Simulation summary

cubic ZrO2 in Fm-3m, at 7.5 GPa by SevenNet-0 (machine-learned potential) -> V/N 11.0 Å³ per atom [experiment: ZrO2 (Fm-3m) at ambient pressure: volume 10.99 Å³/atom (diffraction)]
ordered Si0.5Ge0.5 in Pm, no. 6 by Tersoff (force field) -> V/N 21.3 Å³ per atom
GeSiN2O in Cc, no. 9, at 6 GPa by PET-OMat-S (machine-learned potential) -> V/N 12.3 Å³ per atom
hexagonal trisodium bismuthide in P6_3/mmc, no. 194 by DFT (PBEsol) -> V/N 30.5 Å³ per atom